DFT results

- ScAlN2 (R-3m): LDA calculated band gap Eg 0.38 eV
- MgPd5As (P4/mmm): SCAN (remark: doubtful: it includes the strain energy of another functional's geometry) ΔHf -0.58 eV per atom
- K2CuF2Br2 (C2/m): HSE06 lowest optical phonon frequency at Γ (imaginary shown as negative) -52.87 cm-1
- β-TiBr₃ (P6₃/mcm), under 2 GPa: r2SCAN+rVV10 (remark: doubtful: the k-mesh, or the interpolation on it, may be too coarse) density of states within about 0.2 eV of the Fermi energy 0.678 states/eV per atom, spin polarization around the Fermi energy 55.10 %, highest spin moment of any atom 0.132 μ_B
- In6SbAs5 (Cm): PET-MAD-S 1.6 (machine-learned potential) B0 48 GPa
- GaOs (Pm3̄m), at the lattice parameters of FeGa: HISS calculated band gap Eg 0.00 eV
- Al₂PtHf₆ (P6̄2m), (112̄0) biaxial strain, ε = -1%: rMS-RPBEl atomic volume 19.8 Å3/atom
- La2Sn2Te (R-3m): PBEsol B0 54 GPa
- Fe₃Co₂ (C2/m), (001) plane strained biaxially by +2.4%, remaining dimensions unchanged: r2SCAN mean distance to the closest neighbouring atom 2.462 Å, distance from iron to the closest atom in its first coordination shell 2.462 Å, distance from iron to the furthest atom in its first coordination sphere 2.540 Å
- Al₃In₃PN₅ (P3m1): MACE-MPA-0 (machine-learned potential) B0 128 GPa
- TiOs2Si (Fm-3m): PBEsol lowest optical phonon frequency at Γ (imaginary shown as negative) 200.2 cm-1
- CrW₃ (Fm3̄m): r2SCAN (remark: doubtful) ⟨vF⟩ 4.008 10⁵ m/s
- inverse spinel SnMg₂O₄ (Imma): PET-OMAD-S+D3(BJ) (machine-learned potential) relative energy vs. the Fd3̄m polymorph -23.50 meV per atom
- layered LiCoO2 (R-3m), +2.4% uniaxial strain along [1-100]: r2SCAN a 2.856 Å, unit-cell edge length c 13.88 Å, density 5.049 g/cc, mean distance to the closest neighbouring atom 1.957 Å, distance from cobalt to the closest atom in its first coordination shell 1.917 Å, distance from cobalt to the furthest atom in its first coordination sphere 1.933 Å [experiment: unstrained LiCoO2 (layered rhombohedral, R-3m): density 5.05 g/cm³; unstrained LiCoO2 (layered, R-3m): a = 2.82, c = 14.06 Å]
- TiNb2CN2 (P3m1): r2SCAN (remark: doubtful: the cells may be in different spin or electronic states, so their differences needn't come from the stated change) density of states within about 0.2 eV of the Fermi energy 0.439 states/eV per atom
- AlKO₂ (I4̄2d): r2SCAN+D3(BJ) static k value 7.6
- dhcp Cu: MS-B86bl atomic volume 11.5 Å3/atom [experiment: Cu (Fm-3m): volume 11.49 Å³/atom (180 K, diffraction)]
- PdRb₂S₂ (Immm), at the lattice parameters of K₂PdS₂: PBEsol (remark: without LO-TO splitting) top zone-centre optical mode 338 cm-1
- AgRb₂Sb (Cmcm): MACE-MPA-0 (machine-learned potential) shear modulus (VRH average) 7.32 GPa, VRH Young's modulus 18.98 GPa, Poisson's ratio (Hill) 0.297, longitudinal sound velocity vl (polycrystalline) 2.438 km/s, S-wave velocity of the polycrystalline material 1.309 km/s, Debye temperature derived from elastic moduli 128.4 K
- MgBa₂B₂O₆ (R3̄m): PBEsol (remark: without LO-TO splitting) top zone-centre optical mode 1220 cm-1
- Cs3LuBrCl5 (P1): r2SCAN (remark: doubtful) directionally averaged hole effective mass (harmonic mean) 3.667 m0
- NbAlMgSrO₆ (F4̄3m): AM05 calculated band gap Eg 2.11 eV
- CuYMgAsP (Cm): r2SCAN atomic volume 19.8 Å3/atom
- Al₂ScYO₆ (R3̄): PBEsol electron effective mass m* 1.79 m0
- LaCaCu2Ga2 (P-3m1), on the lattice of SrCaCu2Ga2: PBEsol calculated band gap Eg 0.00 eV
- MgHfIrAl (F-43m): PET-OMAD-S (machine-learned potential) B0 146 GPa
- monoclinic wolframite-type WCuO₄ (P2/c), (010) biaxial strain, ε = +3%: OFR2 (remark: not the ground state) magnetic moment per atom 0.17 μ_B/atom
- Ca3PbF8 (Pm-3m), +1.6% biaxial strain in the (001) plane: PBEsol atomic volume 14.6 Å3/atom
- AlSc₆YN₈ (Cmmm): HSE06 calculated band gap Eg 1.11 eV
- RuFrF₆ (R3̄): SCAN+rVV10 (remark: doubtful) magnetic moment per atom 0.38 μ_B/atom
- CoIrMnGe (F4̄3m), under 12 GPa: WC magnetic moment per atom 1.25 μ_B/atom
- PbZn₂SiN₄ (Pm): PET-OMAD-S (machine-learned potential) ΔHf -0.08 eV per atom